Computed values

Ni7MoO16 (P-1) by DFT-r2SCAN -> volume per atom 10.6 Å3/atom
Ti₇ZrPb₁₆O₃₂ (Cm) by r²SCANh -> volume per atom 18.0 Å3/atom
Ti₄Sr₃BaO₁₂ (Im3̄m) by r²SCAN+rVV10 -> volume per atom 12.1 Å3/atom
Fe₅Mn₅Si₆ (Amm2), spin-restricted by DFT-r2SCAN -> volume per atom 10.7 Å3/atom
La8HoCu7O24 (Pm-3m) by r²SCAN+U -> volume per atom 11.8 Å3/atom
Ca₂Ge₃O₈ (C2/m) by DFT-r2SCAN -> volume per atom 11.7 Å3/atom
NaY27B53 (P-6m2), no spin by DFT-r2SCAN -> volume per atom 12.3 Å3/atom
Ru₂CoSc₃ (Cmmm) by DFT-r2SCAN -> volume per atom 16.1 Å3/atom
SnCdCu₂TeS₃ (Cm) by DFT-r2SCAN -> volume per atom 23.2 Å3/atom
Ba3Ti3O8 (P4/mmm) by DFT-r2SCAN -> volume per atom 13.9 Å3/atom
marcasite-type RuSb2 (Pnnm) by r²SCAN+rVV10 -> volume per atom 21.3 Å3/atom [expt.: volume 21.05 Å³/atom (diffraction)]
Ru₂NaGeN (Cmcm) by DFT-r2SCAN -> volume per atom 15.1 Å3/atom